Calculations on Sr4Cl7F [P-43m] with DFT-PBEsol (remark: doubtful: the cell and its end members may not have kept one structure) yield an energy of mixing from SrF2 and SrCl2 in the Fm-3m structure of 60.40 meV/atom.

Calculations on AlB2N2P [P3m1] with DFT-PBE (remark: doubtful: the gap is so narrow that the bands may be crossed or inverted) yield a calculated smallest direct gap of 1.392 eV.

Calculations on MoNZr [P3m1] with DFT-PBEsol yield a lowest optical phonon at the zone centre (negative if imaginary) of 160.4 cm⁻¹, a resistivity from phonons at 300 K (in the basal plane) of 20.35 μΩ cm, a resistivity from phonons at 300 K (along c) of 17.13 μΩ cm, an electron-phonon coupling constant λ of 0.353 and an electrons' mean free path at 300 K of 7.809 nm.

With DFT-r2SCAN, we obtain for elpasolite cesium sodium bismuth chloride a volume of 32.1 Å³ per atom. As measured, Cs2NaBiCl6 (Fm-3m) has a volume of 31.87 Å³/atom (298 K, diffraction).

Calculations on MgAgAs-type LuPtSb with HSE03 yield a calculated band gap of 0.43 eV.

With DFT-PBE, we obtain for NaH (sodium hydride) [Fm-3m] (remark: without LO-TO splitting) a highest zone-center phonon frequency of 492 cm⁻¹. In experiments on it, the highest zone-centre phonon is 500.3 cm⁻¹ (powder, zone-centre TO phonon).

Calculations on wurtzite zinc sulphide ((0001)-plane biaxial strain: +2.25%, cell clamped out of plane) with DFT-PBEsol yield an energy relative to the unstrained cell of 8.973 meV/atom and a mean in-plane stress, positive in tension of 3.848 GPa.

With DFT-PBEsol, we obtain for ordered MgS0.5Te0.5 [P-4m2] a density of 3.150 g/cm³, a mean distance to the nearest neighbour of 2.557 Å, a lattice constant a of 4.294 Å, a lattice constant c of 5.954 Å and a mean distance from the Mg site to its 4 nearest neighbours of 2.619 Å.

With DFT (LDA), we obtain for ZB indium phosphide (-2% [111] uniaxial strain) a calculated smallest direct gap of 0.647 eV. Experimentally, unstrained InP (cubic (-43m), F-43m) has a band gap of 1.35 eV.

With HSE06@PBE, we obtain for marcasite-type ruthenium diarsenide [Pnnm] ((100) in-plane biaxial strain of -0.75%) (remark: doubtful: the step to a band edge, which was taken from another method's bands, may not hold here) a calculated band gap of 1.01 eV. In the lab, unstrained RuAs2 (Pnnm) shows a band gap of 0.8 eV (powder, 300 K, optical reflectance).

With DFT-PBE, we obtain for PbScSe2 [P4/mmm] a density of states within about 0.4 eV of the Fermi level of 0.672 states/eV per atom and an energy of mixing from ScSe and PbSe in the Fm-3m structure of 210.8 meV/atom.

With MS2, we obtain for CsCl-type LiHg [Pm-3m] a volume of 17.4 Å³ per atom. Experimentally, it has a volume of 17.76 Å³/atom (diffraction).